First-principles data

tetragonal LiInO₂, +3% biaxial strain parallel to (001) | WC | atomic volume 11.2 A^3/atom
Sc6GaN7 (R-3m) | PET-OMAD-S+D3(BJ) (machine-learned potential) | atomic volume 10.6 A^3/atom
LiZnF₃ (#62) | DFT-PBEsol (remark: doubtful) | harmonic mean of the directional hole effective masses 2.143 m_e
ZnGeN₂ (#187), with the lattice vectors of ZnSiN₂ | r²SCAN+D3(BJ) | average Fermi velocity 4.493 10⁵ m/s
VTaNbC3 (P-3m1), P-3m1 order with 0% unlike pairs | DFT-PBEsol | atomic volume 10.3 A^3/atom
SnGeS4 (I-4) | DFT-PBEsol | a-axis length 5.691 Å | c lattice constant 9.420 Å | calculated density 3.478 g/cm³ | average nearest-neighbor distance 2.262 Å
Sr₃Ti₂HfO₉ (#123) | DFT-PBE | theoretical energy gap 1.77 eV
Mn₂P₂S₃Se₃ (#146) | rev-vdW-DF2 | maximum site-projected spin moment 4.142 μ_B [observed: MnPS1.5Se1.5 (alloy, layered rhombohedral, MnPSe3 type, R-3): ordered moment 4.37 μB (for Mn, 15 K, neutron magnetic PDF)]
Ba₂TiSnO₆ (#123), +1.5% biaxial strain parallel to (001) | PET-OMat-S (machine-learned potential) | strain energy Es 5.342 meV per atom | half-trace of the in-plane stress tensor (compression negative) 3.998 GPa
zinc-blende ZnS (#216), -1% biaxial strain parallel to (111) | Stillinger-Weber (force field) | lowest Γ-point phonon frequency excluding acoustic modes (imaginary reported as negative) 475.2 cm⁻¹
Sn₂CdZnO₄ (#8) | DFT-PBEsol | me* 0.30 m_e
Sr₂HfTiO₆ (#87), +0.8% biaxial strain parallel to (110) | DFT-PBEsol | strain energy Es 1.764 meV per atom | half-trace of the in-plane stress tensor (compression negative) 3.037 GPa
Pb₇Bi₄Se₁₃ (#12), under uniaxial strain of -0.5% in the [100] direction | r²SCAN+rVV10 | harmonic mean of the directional hole effective masses 0.632 m_e
ordered Ta₀.₅Nb₀.₅P (#174) | PET-OMAD-S (machine-learned potential) | ΔHf -0.43 eV per atom
TaWN₂ (#25), -3% biaxial strain parallel to (100) | DFT-PBE | a-axis length 2.935 Å | lattice parameter b 2.825 Å | c lattice constant 4.891 Å | calculated density 16.08 g/cm³ | average nearest-neighbor distance 2.191 Å | shortest W nearest-neighbour distance 2.187 Å
BN (#187) | rev-vdW-DF2 | lowest Γ-point phonon frequency excluding acoustic modes (imaginary reported as negative) 48.86 cm⁻¹
ordered Ga₀.₂₅Al₀.₇₅As (#164), -2.4% biaxial strain parallel to (112̄0) | GFN1-xTB (tight binding) (remark: doubtful: it relaxed to a cell whose proportions differ from the given one's by over 8%) | strain energy Es 7.175 meV per atom | half-trace of the in-plane stress tensor (compression negative) -2.860 GPa
MnCl₂ (#12), -2.4% biaxial strain parallel to (001) | rVV10 | a-axis length 6.229 Å | lattice parameter b 3.605 Å | c lattice constant 6.244 Å | calculated density 3.162 g/cm³ | average nearest-neighbor distance 2.529 Å | shortest Cl nearest-neighbour distance 2.529 Å [observed: unstrained MnCl2 (hexagonal, R-3m): density 2.98 g/cm³ (298 K)]
m-HfO₂, +1% biaxial strain parallel to (010) | PET-OMAD-S (machine-learned potential) | atomic volume 11.5 A^3/atom [observed: unstrained HfO2 (P21/c): volume 11.53 Å³/atom (diffraction)]
L10 PtFe, (110) plane strained biaxially by -4.5%, remaining dimensions unchanged | DFT-PBEsol (remark: not the ground state) | near-Fermi-level density of states (DOS, window half-width ≈ 0.4 eV) 1.054 states/eV per atom | maximum site-projected spin moment 2.553 μ_B | strain energy Es 99.14 meV per atom | half-trace of the in-plane stress tensor (compression negative) -29.74 GPa [observed: PtFe (P4/mmm): ordered moment 2.8 μB (for Fe, by neutron diffraction, on a bulk sample)]
La₃CoAl₂O₉ (#123) | DFT-PBEsol | ΔHf -3.08 eV per atom
Ga₃PAs₂ (#156) | optB88-vdW | harmonic mean of the directional hole effective masses 0.139 m_e
K₄CdP₂ (#166) | DFT-PBEsol (remark: doubtful) | εs 8.5
In₂Hf₂O₇ (#12), under 5 GPa pressure | GLLB-SC | theoretical min. direct gap 5.073 eV
Ba₂ZrSnO₆ (#225), +1.2% shear deformation between [001] and [110] | HSE06@PBE | theoretical energy gap 6.00 eV [observed: unstrained BaZr0.5Sn0.5O3 (alloy, Pm-3m): band gap 4.2 eV (UV-vis diffuse reflectance at room temperature)]
cinnabar-type HgTe, under 3 GPa pressure | MACE-MPA-0 (machine-learned potential) | lowest Γ-point phonon frequency excluding acoustic modes (imaginary reported as negative) 26.66 cm⁻¹
HfSnSi₂O₈ (#119) | DFT (LDA) | theoretical energy gap 2.48 eV
Li2BiAsO6 (P4/m), at 6 GPa | optB88-vdW (remark: doubtful) | near-Fermi-level density of states (DOS, window half-width ≈ 0.2 eV) 0.309 states/eV per atom
hexagonal Y₂O₃ (#164) | DFT-PBEsol (remark: without LO-TO splitting) | highest optical phonon frequency at Γ 504 cm⁻¹ [observed: Y2O3 (Ia-3): highest zone-centre phonon 592 cm⁻¹ (powder, Raman)]
Sc₂AlGaSb₄ (#123) | PET-MAD-S 1.6 (machine-learned potential) | G_VRH 24.22 GPa | Hill Young's modulus EH 64.53 GPa | stiffness matrix element C11 99.95 GPa | stiffness matrix element C12 58.37 GPa | stiffness matrix element C13 31.24 GPa | stiffness matrix element C33 134.5 GPa
Sn2Ge2SeS2Te (Pm), -0.8% uniaxial strain along [001] | rev-vdW-DF2 | me* 0.49 m_e
HfPtS2Se2 (P3m1) | PBE+D3(BJ) | theoretical energy gap 0.28 eV